DFT results

Mn4S3Se (space group No. 8)
functional: hybrid DFT (HSE06)
remark: not the ground state
theoretical energy gap: 1.87 eV

AsBiLi6 (space group No. 187)
functional: hybrid DFT (HSE06)
theoretical energy gap: 0.72 eV

La2PSb (space group No. 123)
functional: LDA (VWN)
theoretical energy gap: 0.00 eV

CoCu5 (space group No. 123)
functional: vdW-DF-C09
magnetic moment: 0.27 Bohr magnetons per atom

TeZn (space group No. 181), (11-20) in-plane biaxial strain of -2.4%
functional: hybrid DFT (HSE06)
length of lattice vector a: 4.258 Å
unit-cell parameter c: 9.496 Å
crystal density: 6.313 g/cm3
mean NN distance: 2.662 Å
shortest Te nearest-neighbour distance: 2.658 Å
longest center-to-vertex distance in the Te coordination polyhedron: 2.692 Å
experiment: unstrained TeZn (zincblende, F-43m): density 5.64 g/cm³

AlGaI6Sn (space group No. 146)
functional: r2SCAN+D3(BJ)
electron effective mass m*: 1.04 m0

Mo2Ru (space group No. 123)
functional: r2SCAN+SOC
theoretical energy gap: 0.00 eV

Y3Sc2InN6 (space group P2/m)
functional: DFT (LDA)
remark: doubtful: it includes the strain energy of another functional's geometry
mixing energy relative to Sc5InN6 and Y5InN6 in the P2/m structure: 55.30 meV atom⁻¹

TiGa (space group P4/mmm), on the lattice of TiAl
functional: DFT (r2SCAN)
remark: doubtful
electronic DOS in a window of about ±0.2 eV centered on the Fermi energy: 0.748 states/eV per atom

CdPt2Sc (space group No. 69)
functional: MACE-MPA-0 (machine-learned potential)
volume per atom: 17.4 A^3/atom

In2ZrF6 (space group P-3m1)
functional: DFT (LDA)
remark: without LO-TO splitting
highest Γ-point phonon frequency: 576 1/cm

Au4CaSrY2Zn4 (space group No. 12), (001) in-plane biaxial strain of -1.2%
functional: HISS
theoretical energy gap: 0.00 eV

In2N7Sc2Y3 (space group No. 160)
functional: PET-OMat-S (machine-learned potential)
remark: without LO-TO splitting
highest Γ-point phonon frequency: 576 1/cm

YPd2Sn (space group Fm-3m), at 7.5 GPa
functional: PET-OMAD-S (machine-learned potential)
remark: without LO-TO splitting
highest Γ-point phonon frequency: 194 1/cm

Y6BiO12 (space group R-3), -4.5% biaxial strain in the (11-20) plane
functional: DFT (r2SCAN)
remark: without LO-TO splitting
highest Γ-point phonon frequency: 690 1/cm

Cl2HNa3 (space group No. 164)
functional: DFT (r2SCAN)
softest optical mode frequency at q = 0 (negative if unstable): 85.09 1/cm
average high-frequency dielectric constant: 2.547
long-wavelength refractive index n∞ averaged over polarisation directions: 1.596
Δn (ne − no): -0.018

AlBP2 (space group P-4m2), -0.5% uniaxial strain along [110]
functional: hybrid DFT (HSE06)
theoretical energy gap: 1.36 eV

AsCu2SiSr (space group No. 107)
functional: optB88-vdW
electronic DOS in a window of about ±0.2 eV centered on the Fermi energy: 0.238 states/eV per atom

AlIn4N5 (space group No. 44), [010] axis strained uniaxially by +2.4%
functional: SevenNet-l3i5 (machine-learned potential)
E(ε) − E(0): 3.841 meV atom⁻¹
uniaxial normal stress (compression negative): 3.421 GPa

Al2As3Ga (space group No. 20)
functional: hybrid DFT (HSE06)
theoretical lowest direct band-gap energy E_dir: 2.085 eV

alpha-N4Si3, +4.5% biaxial (11-20) strain at constant perpendicular cell length
functional: hybrid DFT (HSE06)
theoretical lowest direct band-gap energy E_dir: 5.724 eV
experiment: unstrained N4Si3 (P31c): optical gap 5.6 eV (powder, diffuse reflectance edge)

RbNaZnSe2 (space group I-4m2)
functional: TPSS
theoretical lowest direct band-gap energy E_dir: 1.603 eV

AsBr6Li2Na (space group No. 148)
functional: r2SCAN+D3(BJ)-ATM
volume per atom: 26.2 A^3/atom

Cd4STe3 (space group Pmm2)
functional: DFT (PBEsol)
remark: without LO-TO splitting
highest Γ-point phonon frequency: 255 1/cm

Ba2CaSnTe4 (space group P2/m)
functional: PET-OMat-S (machine-learned potential)
volume per atom: 38.6 A^3/atom

InTi3 (space group No. 223)
functional: hybrid DFT (HSE06)
theoretical energy gap: 0.00 eV

Au2Ba4OS7Sr (space group No. 8)
functional: mBEEF
theoretical energy gap: 0.73 eV

MgScSi2 (space group P4/mmm)
functional: DFT (PBEsol)
c13: 60.83 GPa
c33: 179.8 GPa
c44: 42.92 GPa
direction-averaged Drude plasma frequency: 6.713 eV
Drude ħω_p (ab-plane component): 7.074 eV
intraband plasma energy for polarisation parallel to the c axis: 5.923 eV

CuMoRu2 (space group No. 123)
functional: hybrid DFT (HSE06)
volume per atom: 13.5 A^3/atom

Ag3Cu2La (space group No. 191)
functional: BLYP
formation energy: -0.17 eV atom⁻¹

GeI4Si3Te4 (space group No. 1), (010) in-plane biaxial strain of -2.25%
functional: rVV10
theoretical lowest direct band-gap energy E_dir: 0.224 eV

Cl6Ge2Pb (space group No. 12)
functional: DFT (r2SCAN)
volume per atom: 34.7 A^3/atom